DFT results

Ba6Au2Al [Fmmm] by DFT-HSE06 (remark: doubtful: it includes the strain energy of another functional's geometry) -> ΔHf -0.35 eV atom⁻¹
La4AgAl [P4/mmm, tetragonal] by MACE-MPA-0 (machine-learned potential) -> ΔHf -0.19 eV atom⁻¹
Sc2SbBi [Pbcm, orthorhombic] by rev-vdW-DF2 (remark: doubtful: it includes the strain energy of another functional's geometry) -> ΔHf -0.85 eV atom⁻¹
Sc4C2Bi [R-3m, rhombohedral] by vdW-DF-C09 (remark: doubtful: it includes the strain energy of another functional's geometry) -> ΔHf -0.66 eV atom⁻¹
Al4CO4 [Cmc21, orthorhombic] by DFT-HSE06 -> ΔHf -2.44 eV atom⁻¹; vs experiment: formation enthalpy -2303 kJ/mol (powder, 298.15 K, vapour pressure measurements)
Hf3Te2 [I4/mmm, tetragonal], 2D sheet, thickness 1 layer by SevenNet-0 (machine-learned potential) (remark: doubtful: it includes the strain energy of another functional's geometry) -> ΔHf -0.62 eV atom⁻¹
NaLiZnO2 [C2/m] by DFT-PBEsol -> ΔHf -1.56 eV atom⁻¹
IrAu8 [I4/mmm] by vdW-DF-cx (remark: doubtful: it includes the strain energy of another functional's geometry) -> ΔHf 0.16 eV atom⁻¹
ScAgZn2 [F-43m, cubic] by r2SCAN+SOC (remark: doubtful: it includes the strain energy of another functional's geometry) -> ΔHf -0.27 eV atom⁻¹
Cs2TaBr2I4 [C2/m, monoclinic] by DFT-PBEsol -> ΔHf -1.26 eV atom⁻¹
Rb2ReI6 [Fm-3m, cubic] by DFT-PBEsol (remark: not the ground state) -> ΔHf -0.85 eV atom⁻¹
SnHgS2 [R-3m] by PET-OMAD-S (machine-learned potential) -> ΔHf -0.28 eV atom⁻¹